Simulation summary

LDA gives a bromine-for-selenium substitution (next to 3 Zr) in hafnium zirconium selenide (HfZrSe$_{4}$) (P$\bar{3}$m1, trigonal) (6.25% Br-doped, under +1.5% (0001) epitaxial strain) a calculated maximum bandgap in the neighbourhood of the Fermi energy of 0.291 eV and a calculated energy of the lowest unoccupied state relative to the highest occupied state of 0.000 eV. HSE06 gives a two-dimensional structure of Sb$_{3}$GaSe$_{4}$Te$_{2}$ a calculated maximum bandgap in the neighbourhood of the Fermi energy of 0.861 eV and a calculated energy of the lowest unoccupied state relative to the highest occupied state of 0.861 eV. PBEsol gives a mercury-for-indium substitution in indium phosphide (InP) (site fraction 1/16) a calculated maximum bandgap in the neighbourhood of the Fermi energy of 0.471 eV and a calculated energy of the lowest unoccupied state relative to the highest occupied state of 0.000 eV. When undoped InP (zincblende, F-43m) is measured, the band gap is 1.41 eV (0 K). PBEsol predicts that a neutral Te-on-Cd antisite in PbCdSeTe (R3m) (28-atom cell) has a calculated maximum bandgap in the neighbourhood of the Fermi energy of 0.330 eV and a calculated energy of the lowest unoccupied state relative to the highest occupied state of 0.000 eV. HSE06@PBE gives quartz (SiO$_{2}$) (P3$_{2}$21, trigonal) a calculated maximum bandgap in the neighbourhood of the Fermi energy of 7.946 eV and a calculated energy of the lowest unoccupied state relative to the highest occupied state of 7.946 eV. In experiments on it, the band gap is 9.0 eV (quartz, approximate). HSE06@PBE gives SnSi$_{4}$C$_{5}$ (I$\bar{4}$m2, tetragonal) a calculated maximum bandgap in the neighbourhood of the Fermi energy of 1.978 eV and a calculated energy of the lowest unoccupied state relative to the highest occupied state of 1.978 eV. HSE06@PBE predicts that a neutral O self-interstitial (O_i) in InGaAl2O6 (Cm) (30-atom host supercell) has a calculated maximum bandgap in the neighbourhood of the Fermi energy of 4.487 eV and a calculated energy of the lowest unoccupied state relative to the highest occupied state of 4.487 eV. PBE0 predicts that β-AgI (P6$_{3}$mc, hexagonal) has a calculated maximum bandgap in the neighbourhood of the Fermi energy of 3.207 eV and a calculated energy of the lowest unoccupied state relative to the highest occupied state of 3.207 eV. Experiment gives it a band gap of 2.8 eV (wurtzite, 300 K). PBEsol predicts that scandium aluminum nitride (ScAlN$_{2}$) (Cm, monoclinic) has a calculated maximum bandgap in the neighbourhood of the Fermi energy of 2.584 eV and a calculated energy of the lowest unoccupied state relative to the highest occupied state of 2.584 eV. B3LYP+D3(BJ)-ATM predicts that ZnSiO$_{3}$ (C2/m, monoclinic) has a calculated maximum bandgap in the neighbourhood of the Fermi energy of 4.862 eV and a calculated energy of the lowest unoccupied state relative to the highest occupied state of 4.862 eV. HSE06@PBE gives Ca$_{4}$Te$_{3}$Se (Pm$\bar{3}$m, cubic) a calculated maximum bandgap in the neighbourhood of the Fermi energy of 2.471 eV and a calculated energy of the lowest unoccupied state relative to the highest occupied state of 2.471 eV. HSE03 predicts that S substituting for As (6-fold site) in a sheet of As2Te3 (1 in 12) (remark: doubtful: the step to a band edge, which was taken from another method's bands, may not hold here) has a calculated maximum bandgap in the neighbourhood of the Fermi energy of 0.371 eV and a calculated energy of the lowest unoccupied state relative to the highest occupied state of 0.000 eV. HSEsol predicts that a neutral selenium-site vacancy in a sheet of ZrSSe (simulation box of 36 atoms) has a calculated maximum bandgap in the neighbourhood of the Fermi energy of 1.526 eV, a calculated energy of the lowest unoccupied state relative to the highest occupied state of 0.147 eV, a total spin magnetic moment of the cell of 0.000 μB and a largest atomic spin magnetic moment of 0.000 μB. PBEsol gives hexagonal CdTe a calculated maximum bandgap in the neighbourhood of the Fermi energy of 0.600 eV and a calculated energy of the lowest unoccupied state relative to the highest occupied state of 0.600 eV. Experimentally, CdTe (P63mc) has a band gap of 1.47 eV (film, UV-Vis absorption). PBE gives a neutral C vacancy (site 2 of 3) in 6H-SiC (P63mc) (48-atom cell) a calculated maximum bandgap in the neighbourhood of the Fermi energy of 0.677 eV and a calculated energy of the lowest unoccupied state relative to the highest occupied state of 0.067 eV. When undoped SiC (α (mainly 6H), P63mc) is measured, the band gap is 2.86 eV (298 K). HSE06@PBE predicts that CuPt-ordered AlGaAs$_{2}$ has a calculated maximum bandgap in the neighbourhood of the Fermi energy of 1.606 eV and a calculated energy of the lowest unoccupied state relative to the highest occupied state of 1.606 eV. r2SCAN gives HfSi5C6 (Pm) a calculated maximum bandgap in the neighbourhood of the Fermi energy of 1.496 eV and a calculated energy of the lowest unoccupied state relative to the highest occupied state of 1.496 eV. PBEsol gives an antimony-for-cadmium substitution (site 6 of 6) in Cd$_{3}$SSe$_{2}$ (P3m1, trigonal) (site fraction 1/18) (remark: doubtful: the moment doesn't fit the electron count, so bands are partly filled on this k-mesh) a calculated maximum bandgap in the neighbourhood of the Fermi energy of 0.720 eV and a calculated energy of the lowest unoccupied state relative to the highest occupied state of 0.000 eV. r²SCAN+rVV10 predicts that a neutral Sn vacancy (site 2 of 3) in Sn3GeO8 (Pmmm) (24-atom cell) has a calculated maximum bandgap in the neighbourhood of the Fermi energy of 1.179 eV and a calculated energy of the lowest unoccupied state relative to the highest occupied state of 0.000 eV. B3LYP predicts that Sc5InN6 (Cmmm) has a calculated maximum bandgap in the neighbourhood of the Fermi energy of 1.857 eV and a calculated energy of the lowest unoccupied state relative to the highest occupied state of 1.857 eV. PBE gives loellingite FeAs$_{2}$ a calculated maximum bandgap in the neighbourhood of the Fermi energy of 0.294 eV and a calculated energy of the lowest unoccupied state relative to the highest occupied state of 0.294 eV. In experiments on it, the band gap is 0.2 eV (marcasite, single crystal, electrical resistivity). HSE06@PBE gives gallium aluminum oxide (Ga$_{3}$AlO$_{6}$) (R3, rhombohedral) a calculated maximum bandgap in the neighbourhood of the Fermi energy of 5.075 eV and a calculated energy of the lowest unoccupied state relative to the highest occupied state of 5.075 eV. As measured, Al0.5Ga1.5O3 (alloy, monoclinic beta, C2/m) has a band gap of 5.15 eV (film, XPS energy loss onset). LDA gives neutral interstitial hydrogen in Al$_{6}$As$_{4}$SbP (C222, orthorhombic) (simulation box of 24 atoms) a calculated maximum bandgap in the neighbourhood of the Fermi energy of 1.269 eV and a calculated energy of the lowest unoccupied state relative to the highest occupied state of 0.000 eV. HSE06 predicts that BN (P$\bar{6}$m2, hexagonal) has a calculated maximum bandgap in the neighbourhood of the Fermi energy of 5.667 eV and a calculated energy of the lowest unoccupied state relative to the highest occupied state of 5.667 eV. Experimentally, it has an optical gap of 6.04 eV (deep-UV cryogenic micro-photoluminescence of the exciton).